Computed values

We ran GGA-PBEsol on a (001) film of LaPtGa2 (about 9 Å thick (on the ordered crystal's own axes), with Sn for the outermost Ga) and found that its avg. NN distance rNN is 2.691 angstrom, its vertical height h between the lowest and highest atoms is 7.233 angstrom and its nearest-neighbor distance between a substituted site and the rest of the film is 2.618 angstrom.

When a P_O center (4-fold site) in O3 Sn1 Sr1 in Imma (2.78% P) is calculated with r²SCAN, the theoretical largest gap near EF is 0.965 eV and the theoretical energy of the lowest unoccupied state relative to the highest occupied state is 0.965 eV. Experimentally, undoped O3 Sn1 Sr1 (Pnma) has a band gap of 4.0 eV (approximate value).

We ran GGA-PBEsol on a Se_N center (next to 2 Ti and 2 Zr) in N4 Ti2 Zr1 in Cmcm (1 in 24) and found that its energy of substitution is 2.2 eV.

When a neutral V_Sb center in As3 Sb2 Sc6 Te1 in C2/m (36-atom cell) is calculated with HSE12s, the mean density of states in a window of roughly ±0.4 eV centred on EF is 0.288 states/eV per atom.

When Be1 Cd1 Se2 (100) in Pmn21 (11.7 Å film) is calculated with WC, the E_vac − E_VBM is 5.8 eV.

We ran vdW-DF2 on Hg1 Pb2 Te4 Zn1 in P2/m and found that its mean density of states in a window of roughly ±0.4 eV centred on EF is 0.275 states/eV per atom.

When Co1 Pt1 (11-20) in R3m (6.7 Å film) is calculated with BEEF-vdW, the workfunction is 5.0 eV.

We ran rVV10 on AuCuF6 in R-3 (remark: doubtful: the gap is so narrow that the bands may be crossed or inverted) and found that its theoretical minimum direct energy gap is 0.301 eV.

When Ti substituting for In in Nb3In in Pm-3n (1 in 8) is calculated with r²SCAN, the a-axis lattice constant is 5.297 angstrom, the average nearest-neighbor distance at the 12-coordinate dopant site is 2.919 angstrom and the volumetric strain based on volume per atom is -0.540 %.

When a neutral V_Bi center in Ag2 Bi1 Cs4 P1 in Amm2 (32-atom cell, from the pure elements) is calculated with HSE (remark: doubtful: it includes the strain energy of another functional's geometry), the E_f is 3.2 eV.

When Ir1 La1 P1 Rh1 Sn1 in P4/nmm is calculated with HSE, the mean density of states in a window of roughly ±0.2 eV centred on EF is 0.292 states/eV per atom.

When Mg5 Y1 (101) in P4/mmm (13.3 Å film) is calculated with HSE, the workfunction is 3.5 eV.

We ran GGA-PBEsol on a neutral V_Pd center (next to 11 Pd and 1 Rh) in Pd8 Rh1 in I4/mmm (27-atom cell, Rh-rich) and found that its E_f is 1.6 eV.

When the (001) surface of Hf5C4N in I4/m (4.6 Å film) is calculated with r2SCAN+SOC, the mean density of states in a window of roughly ±0.2 eV centred on EF is 0.242 states/eV per atom.

When Pd11 V1 (010) in Cmmm (5.8 Å film) is calculated with r2SCAN+SOC, the mean density of states in a window of roughly ±0.2 eV centred on EF is 1.216 states/eV per atom.

We ran r2SCAN+SOC on Pt1 Ru3 in P63/mmc and found that its mean density of states in a window of roughly ±0.4 eV centred on EF is 1.080 states/eV per atom.

When a neutral V_S center (site 8 of 9) in a sheet of Mo3 S9 Se1 W2 (30-atom cell) is calculated with GFN1-xTB (tight binding), the theoretical largest gap near EF is 0.947 eV and the theoretical energy of the lowest unoccupied state relative to the highest occupied state is 0.947 eV.

When BaSn2Te3 in Pmc21 is calculated with GGA-PBEsol (remark: doubtful), the directional harmonic mean hole mass ⟨1/mh*⟩⁻¹ is 0.409 m_0.

When Fe1 In5 La1 in P4/mmm is calculated with r²SCAN (remark: not the ground state), the mean density of states in a window of roughly ±0.4 eV centred on EF is 0.506 states/eV per atom, the spin polarization ratio near the Fermi energy is -19.88 % and the maximum local spin moment is 2.298 μ_B.

We ran r²SCAN on the (001) surface of K2TeSe3 in P21/c (18.8 Å film) and found that its γ_surf is 0.1 J/m^2.

When the (110) surface of MgAuIn in F-43m (6.8 Å film) is calculated with TASK, the workfunction is 3.7 eV.

When cementite (Fe3C) in Pnma is calculated with r²SCAN, the atomic volume is 10 Å³ per atom. When it is measured, the volume is 9.66 Å³/atom (20 K, diffraction).

We ran r²SCAN on Hf1 La1 Rh2 in P4/mmm and found that its ΔHf is -0.8 eV/atom.

We ran r²SCAN on Be1 Cl3 Rb1 (010) in Cmc21 (6.9 Å film) and found that its theoretical band gap Eg is 6.2 eV.

When a Zn_Pd center (site 4 of 4) in Ga1 Pd9 Sn2 in P4/mmm (5.56% Zn) is calculated with GGA-PBEsol, the mean density of states in a window of roughly ±0.4 eV centred on EF is 0.365 states/eV per atom.

When Ba1 O3 Sr2 (100) in Immm (7.4 Å film) is calculated with HSE, the avg. NN distance rNN is 2.376 angstrom, the separation of the film's two opposite outermost atomic planes is 5.472 angstrom and the minimum interatomic distance is 2.340 angstrom.

We ran rigid-ion Morse (force field) on Ge1 O2 (001) in C2/m (10.6 Å film) and found that its γ_surf is 1.4 J/m^2.

We ran DFT-LDA on a P_S center in Cs1 Fe1 Li1 S2 in Cmme (1 in 12) (remark: doubtful: the moment doesn't fit the electron count, so bands are partly filled on this k-mesh) and found that its total spin moment per cell is 22.43 μ_B and its maximum local spin moment is 3.209 μ_B.

When a neutral V_Mo center in Mn1 Mo1 P2 in P63/mmc (32-atom cell, from the pure elements) is calculated with GGA-PBEsol, the E_f is 3.2 eV.

We ran GGA-PBEsol on BeHfSi in P63/mmc and found that its atomic volume is 14 Å³ per atom.

We ran DFT-LDA on Ge1 O12 Sn1 W2 Zn2 in P-3 (remark: doubtful: it includes the strain energy of another functional's geometry) and found that its alloy formation enthalpy from the P-31c parent compounds ZnSnWO6 and ZnGeWO6 is -0.333 meV atom⁻¹.

When a 2D form of Ac2 Br2 Si1 in P-3m1 (3 layers) is calculated with rev-vdW-DF2, the E_vac − E_VBM is 4.8 eV.